DFT results

- CdAsP(110) surface [Pna2₁, No. 33]: DFT (r2SCAN) surface energy σ 0.49 J/m^2
- SrPd2Ga3 [Cmcm]: DFT (r2SCAN) G 25 GPa, Young's modulus E 68 GPa
- AgGa [Pmmn, No. 59]: r2SCAN+rVV10 magnetic moment 0.00 μB per atom
- MoSi2-type Ti2Zn [I4/mmm]: DFT (r2SCAN) magnetic moment 0.00 μB per atom
- OsPS [P2₁/c, No. 14]: hybrid DFT (HSE06) calculated smallest direct gap 2.08 eV, calculated E_gap with SO coupling 1.57 eV
- inverse trirutile Cr2WO6 [P42/mnm], neutral W vacancy, W-rich: DFT (r2SCAN) energy of formation 10.78 eV
- K₂SrTh₂Mo₆O₂₄ [P1̄, No. 2], Cd replacing Sr (Cd_Sr): r2SCAN, against HSE06's band edges donor level below the CBM 2.97 eV
- Ti₂Pd₉Pb [P4/mmm, No. 123]: DFT (r2SCAN) magnetic moment 0.00 μB per atom
- InBr(001) surface [Cmcm, No. 63]: r2SCAN+rVV10 surface energy σ 0.26 J/m^2
- Ca2NiTeO6 [P21/c]: r2SCAN+U+rVV10 D_calc 5.23 g/cm³, ΔE vs. competing phases -21 meV/atom
- Li₂PbGeS₄ [I4̄2m, No. 121]: optB86b-vdW magnetic moment 0.00 μB per atom
- GaS [R3̄m, No. 166]: r2SCAN+rVV10 average volume per atom 21.6 Å³/atom; vs measured: GaS (P63/mmc): volume = 21.57 Å³/atom (diffraction)